Computed values

| formula | space group | system | method | remark | result | measured |
|---|---|---|---|---|---|---|
| SnS2 (tin disulfide) | Fd-3m | +1.6% uniaxial strain along [111] | PET-OMat-S+D3(BJ) (machine-learned potential) | - | energy relative to the unstrained cell 1.567 meV/atom; uniaxial stress, positive in tension 1.421 GPa | - |
| CaBrCl (calcium bromide chloride) | P2/m | -1.2% biaxial strain in the (001) plane | PBE+D3(BJ) | - | electron effective mass 0.79 m_e | - |
| Na6CS | P-6m2 | - | GGA-PBE | - | density of states within about 0.2 eV of the Fermi level 0.226 states/eV per atom | - |
| CrB-type strontium monosilicide | Cmcm | - | GGA-PBE | - | longest distance from Sr to its first shell of neighbours 4.047 Å | - |
| NaMgAs | P4/nmm | +2.4% biaxial strain in the (001) plane, other dimensions held | PBE+D3(BJ) | - | lowest optical phonon at the zone centre (negative if imaginary) 86.50 cm⁻¹ | - |
| CsFePO4 | Pna2_1 | - | PBE+U | - | magnetic moment 0.00 μB/atom | - |
| IrCu | C2/m | - | optB88-vdW | doubtful: it includes the strain energy of another functional's geometry | formation energy 0.44 eV/atom | - |
| wurtzite beryllium sulfide | P6_3mc | at 20 GPa | GGA-PBEsol | - | volume 12.2 Å³/atom | - |
| Co2IrNiAs2 | P-62m | - | GGA-PBE | doubtful | density of states within about 0.4 eV of the Fermi level 0.878 states/eV per atom; spin polarisation near the Fermi level -46.54 % | - |
| CdZnSe2 | P3m1 | +4.5% shear strain between [1-100] and [0001] | GGA-PBEsol | - | calculated smallest direct gap 0.610 eV | unstrained CdZnSe2 (alloy, F-43m): band gap 2.1 eV (experimental value quoted from Adachi's 2009 compilation) |
| NiAgCu2 | R3m | - | MACE-MPA-0 (machine-learned potential) | - | volume 13.4 Å³/atom | - |
| PbGeSi2O8 | C2 | - | r²SCAN | doubtful | hole mass (harmonic mean over directions) 3.705 m_e | - |
| Zr2N2O | P2_1/m | - | r²SCAN | - | volume 12.8 Å³/atom | - |
| Ba2CaTi3O9 | Cmmm | - | AM05 | - | hole mass (harmonic mean over directions) 1.113 m_e | - |
| K3Cl2I | P-6m2 | at 8 GPa | r²SCAN | - | hole mass (harmonic mean over directions) 0.752 m_e | - |
| Zn2SSe | P-4m2 | - | HSE | - | calculated band gap 2.65 eV | - |
| WMo3Te8 | P-6m2 | +2% uniaxial strain along [1-100] | HSE06@PBE | - | calculated smallest direct gap 1.303 eV | - |
| α-cesium lead chloride | - | -0.8% biaxial strain in the (001) plane | GGA-PBE | without LO-TO splitting | highest zone-center phonon 134 cm-1 | - |
| wurtzite CuCl | P63mc | +1.5% biaxial strain in the (0001) plane | GGA-PBE | - | calculated smallest direct gap 0.518 eV | unstrained CuCl (F-43m): band gap 3.39 eV (2 K) |
| Nb3Co8Al | R3m | - | GGA-PBE | - | density of states within about 0.4 eV of the Fermi level 1.398 states/eV per atom; spin polarisation near the Fermi level -11.94 %; largest spin moment on one atom 0.336 μB | - |
| tetragonal BaTiO3 | P4mm | +3% biaxial strain in the (100) plane, other dimensions held | DFT-LDA | - | electron effective mass 0.59 m_e | unstrained BaTiO3 (P4mm): electron mass 6.5 m_e |
| SnHf5N8 | R-3m | - | MACE-MPA-0 (machine-learned potential) | - | bulk modulus 176 GPa | - |
| Ag2CuSn | Pmm2 | +0.5% uniaxial strain along [001] | GGA-PBEsol | - | density of states within about 0.2 eV of the Fermi level 0.270 states/eV per atom; energy relative to the unstrained cell 0.093 meV/atom; uniaxial stress, positive in tension 0.314 GPa | - |
| VSnS3Se | P2_1/m | -1.5% uniaxial strain along [001] | PBE+D3(BJ) | - | lattice constant a 6.389 Å; lattice constant b 3.481 Å; lattice constant c 10.90 Å; density 4.726 g/cm³; mean distance to the nearest neighbour 2.434 Å; shortest distance from Sn to its first shell of neighbours 2.542 Å | - |
| CdGePAs | R3m | -1% uniaxial strain along [0001] | PET-OMAD-S (machine-learned potential) | - | energy relative to the unstrained cell 0.588 meV/atom; uniaxial stress, positive in tension -0.794 GPa | - |
| Au3In5Sn3Sb | Amm2 | - | DFT-LDA | - | formation energy -0.08 eV/atom | - |
| Ba3RhSbO7 | I4mm | - | MACE-MPA-0 (machine-learned potential) | - | volume 15.8 Å³/atom | - |
| NaInBr4 | P3m1 | - | SevenNet-l3i5+D3(BJ) (machine-learned potential) | without LO-TO splitting | highest zone-center phonon 184 cm-1 | - |
| La2BiAlO6 | P-6m2 | - | SCAN | - | electron effective mass 3.09 m_e | - |
| Sc4AlN5 | C2/m | - | GGA-PBE | doubtful: the gap is so narrow that the bands may be inverted | electron effective mass 0.26 m_e | - |
| PdTe2 (palladium ditelluride) | P-3m1 | at 3 GPa | GGA-PBE | - | density of states within about 0.2 eV of the Fermi level 0.492 states/eV per atom; mean Fermi velocity 6.744 10⁵ m/s; Drude plasma energy (mean over directions) 5.860 eV; Drude plasma energy (in the basal plane) 6.036 eV; Drude plasma energy (along c) 5.492 eV; resistivity times mean free path, ρλ (mean over directions) 12.47 10⁻¹⁶ Ω m² | PdTe2 (P-3m1) at ambient pressure: plasma energy 4.5 eV (in the basal plane, 10 K, infrared reflectivity); PdTe2 (P-3m1): plasma energy 4.5 eV (roughly, in the basal plane, at a low temperature, from the optical conductivity's spectral weight, on a single crystal) |
| B2O3 (boron trioxide) | R-3c | - | r²SCAN | - | electron effective mass 0.69 m_e | - |